## polar orthorhombic (space group No. 29) ZrO2 co-substituted with Al (3.12% of cation sites) and Gd (3.12% of cation sites) plus compensating O-site vacancies (1.56% of O sites), stress-free, one quasi-random Zr30AlGdO63 cell, uniform polarization reversal through the tetragonal structure
HSE06 on r²SCAN+rVV10 geometries results
remark: 4f levels left out
theoretical bandgap (at the transition state): 5.45 eV

## wurtzite Al0.67Sc0.33N with Ca on 6.25% of the cation sites and compensating vacancies on 2.08% of the N sites, stress-free, one quasi-random Al29Sc16Ca3N47 cell
DFT-HSE06 results
remark: this method missed its lab check
theoretical bandgap (counting any defect levels): 3.47 eV

## layered hexagonal GaN doped with 8.33 cat% Dy, held flat, stress-free, one quasi-random Ga44Dy4N48 cell
HSE06 on r²SCAN+rVV10 geometries results
remark: this method missed its lab check; 4f levels left out
theoretical bandgap (counting any defect levels): 2.55 eV

## wurtzite GaN with 25% Mg and 25% Ge on the cation sublattice, stress-free, one quasi-random Ga24Mg12Ge12N48 cell
DFT-PBEsol results
remark: the same calculation in HSE06 missed its lab check
theoretical bandgap (counting any defect levels): 1.10 eV

## zinc blende ZnO with uncompensated vacancies on 4.17% of the O sites, stress-free, Zn48O46 cell
HSE06 on r²SCAN+rVV10 geometries results
remark: this method missed its lab check
theoretical bandgap (counting any defect levels): 2.24 eV

## antipolar orthorhombic (Pbca) ZrO2 co-doped with 12.5 cat.% Y and 6.25 cat.% Mo, stress-free, one quasi-random Zr26Y4Mo2O64 cell
DFT-PBEsol results
remark: not checked against measurements
theoretical bandgap (counting any defect levels): 1.89 eV

## 4-layer stack of BN in Ab Ca Ac Cb stacking, sites lettered from the bottom, anions in capitals
HSE06 on r²SCAN+rVV10 geometries results
remark: not checked against measurements
theoretical bandgap: 5.67 eV

## O-deficient Al-doped monoclinic ZrO2 (P21/c), 6.25% of cations replaced by Al, 1.56% of O sites vacant to balance the dopant and 3.12% more vacant and uncompensated, stress-free, one quasi-random Zr30Al2O61 cell
DFT-HSE06 results
remark: not checked against measurements
theoretical bandgap (counting any defect levels): 1.58 eV

## antipolar orthorhombic (Pbca) Hf0.5Zr0.5O2 doped with 25 cat.% Ti, stress-free, one quasi-random Hf12Zr12Ti8O64 cell
HSE06 on r²SCAN+rVV10 geometries results
remark: not checked against measurements
theoretical bandgap (counting any defect levels): 4.22 eV

## Ruddlesden-Popper distrontium titanate
DFT (LDA) results
remark: this method missed its lab check
theoretical bandgap: 1.99 eV
lab value: band gap 3.46 eV (K2MgF4-type layered perovskite, powder, diffuse reflectance spectroscopy)

## polar Pca2₁ ZrO2 with cation-site fractions of 6.25% Sc and 6.25% Nb, stress-free, one quasi-random Zr28Sc2Nb2O64 cell, uniform polarization reversal through the tetragonal structure
HSE06 on r²SCAN+rVV10 geometries results
theoretical bandgap (at the transition state): 4.86 eV

## orthorhombic (oIII, Pca2_1) HfO2 with 6.25% of its oxygen sites left vacant without charge compensation, stress-free, Hf32O60 cell
HSE06 on r²SCAN+rVV10 geometries results
remark: not checked against measurements
theoretical bandgap (counting any defect levels): 1.44 eV

## Pca2₁ ZrO2 with 9.38% Ce on the cation sites, stress-free, one quasi-random Zr29Ce3O64 cell, uniform polarization reversal through the tetragonal structure
HSE06 on r²SCAN+rVV10 geometries results
theoretical bandgap (at the transition state): 4.02 eV

## P21/c ZrO2 with 12.5% Si on the cation sublattice in a layered arrangement that sequentially fills neighboring cation planes normal to the polar-phase a axis, stress-free, Zr28Si4O64 cell
HSE06 on r²SCAN+rVV10 geometries results
remark: not checked against measurements
theoretical bandgap (counting any defect levels): 4.99 eV

## P21/c HfO2 with 3.12% of the cations replaced by Ca and 6.25% by Nb, stress-free, one quasi-random Hf29Nb2CaO64 cell
DFT-HSE06 results
remark: not checked against measurements
theoretical bandgap (counting any defect levels): 4.60 eV

## CdZrO3 (cadmium zirconate) (space group R3c)
DD-PBE0 on r²SCAN+rVV10 geometries results
theoretical bandgap: 4.42 eV